How well do first-principles methods describe BiPO4 (P3121)?

Density. Calculations give 6.17 g/cm³ with DFT (PBE). Measurements give 5.534 g/cm³ (ximengite, X-ray).

Volume. Calculations give 13.63 Å³/atom with DFT (PBE). Experiment gives 15.08 Å³/atom (diffraction).